We ran r²SCAN on PdLi2P2O7 [Imma] and found that its mean on-site interatomic force constant (IFC) for Li is 65 N/m, its mean on-site interatomic force constant (IFC) for Pd is 353 N/m, its mean on-site interatomic force constant (IFC) for P is 993 N/m and its mean on-site interatomic force constant (IFC) for O is 367 N/m. Experiment gives AgSbF6 (Ia-3) a volume of 14.70 Å³/atom (diffraction). When AgSbF6 (silver hexafluoroantimonate) [Ia-3] is calculated with r²SCAN, the volume per atom is 14 Å³ per atom.